crystal, space group, case, theory, mean atomic volume [Å3/atom], measured
TaRu3 intermetallic, Pm-3m, -, r2SCAN+SOC, 14.5, -
cesium indium chloride CsInCl3, R-3, -, DFT (PBEsol), 31.9, -
cerium gold phosphide CeAu2P2, I4/mmm, -, PET-OMat-S (machine-learned potential), 19.2, -
NbMoRuIr, F-43m, -, DFT (PBEsol), 15.1, -
TaNO2F6, C2/m, -, rev-vdW-DF2, 13.9, -
copper zinc chloride Cu2ZnCl4, I-42m, -, DFT (PBEsol), 20.8, -
davemaoite (calcium metasilicate), Pm-3m, -1.5% uniaxial strain along [001], DFT (PBEsol), 9.1, unstrained CaSiO3 (P-1): volume 13.26 Å³/atom (diffraction)
CTe2 (carbon ditelluride), P42/mnm, -, HSE06+D3, 40.8, -